{"compound": "At2 Ho2 Si1", "space_group": "R-3m", "method": "r²SCAN+rVV10", "volume per atom [Å3/atom]": 33}
{"compound": "Au6 Ca2 Si3", "space_group": "P-62m", "method": "r2SCAN", "volume per atom [Å3/atom]": 20}
{"compound": "Ba1 Cr1 O8 P2", "space_group": "P-3", "method": "r²SCAN+U", "volume per atom [Å3/atom]": 13}
{"compound": "Cl6 K1 Na1 Pb1", "space_group": "P-31c", "method": "r²SCAN+rVV10", "volume per atom [Å3/atom]": 30}
{"compound": "Al2 Mg1 Sc1", "space_group": "P4/mmm", "method": "r2SCAN", "volume per atom [Å3/atom]": 19}
{"compound": "Au1 Mg4 Pt1 Rh2", "space_group": "R-3m", "method": "r2SCAN", "volume per atom [Å3/atom]": 15}
{"compound": "RbK3S2", "space_group": "P-4m2", "method": "r²SCAN+rVV10", "volume per atom [Å3/atom]": 34}
{"compound": "Cr3 Fe3 Li4 O16 Sn2", "space_group": "P1", "method": "r²SCAN+U", "volume per atom [Å3/atom]": 10}
{"compound": "Ag1 Co2 Te4", "space_group": "Fd-3m", "method": "r2SCAN", "volume per atom [Å3/atom]": 24}
{"compound": "C20H26MnN4O12S2", "space_group": "P-1", "method": "r²SCAN+rVV10", "volume per atom [Å3/atom]": 9}
{"compound": "C9H11N3O2S", "space_group": "P-1", "method": "r²SCAN+rVV10", "volume per atom [Å3/atom]": 9}
{"compound": "WRhPt6", "space_group": "I4/mmm", "method": "r2SCAN", "volume per atom [Å3/atom]": 15}
{"compound": "Ca2AlSi2", "space_group": "P4/mbm", "method": "r2SCAN", "volume per atom [Å3/atom]": 22}
{"compound": "strontium metagermanate (SrGeO3)", "space_group": "P2_12_12_1", "method": "r2SCAN", "volume per atom [Å3/atom]": 15, "measured": "SrGeO3 (C2/c): volume 15.91 Å³/atom (293 K, diffraction)"}
{"compound": "Bi1 N1 O5 Sr1", "space_group": "Cm", "method": "r2SCAN", "volume per atom [Å3/atom]": 15}
{"compound": "Cr3 Ga1 Nb2", "space_group": "R-3m", "method": "r2SCAN", "volume per atom [Å3/atom]": 14}
{"compound": "Cr1 O4 Pd1", "space_group": "C2/c", "method": "r2SCAN", "volume per atom [Å3/atom]": 15}
{"compound": "Ca1 Cl2 Cs1 I1", "space_group": "P4/mmm", "method": "r²SCAN+rVV10", "volume per atom [Å3/atom]": 36}
{"compound": "Pt2 Sn2 Zn3", "space_group": "P6_3/mmc", "method": "r2SCAN", "volume per atom [Å3/atom]": 18}
{"compound": "Co6 Ir1 Rh1", "space_group": "P-6m2", "method": "r2SCAN", "volume per atom [Å3/atom]": 12}
{"compound": "B2 K3 Lu1 O6", "space_group": "Pnnm", "method": "r2SCAN", "volume per atom [Å3/atom]": 14}
{"compound": "C15H15F2NO3", "space_group": "P-1", "method": "r²SCAN+rVV10", "volume per atom [Å3/atom]": 9}
{"compound": "BaSr7Mn3Ti5O24", "space_group": "Cm", "method": "r²SCAN+U", "volume per atom [Å3/atom]": 12}
{"compound": "Na3 Nb1 Se6 Sr2", "space_group": "C2/m", "method": "r²SCAN+rVV10", "volume per atom [Å3/atom]": 26}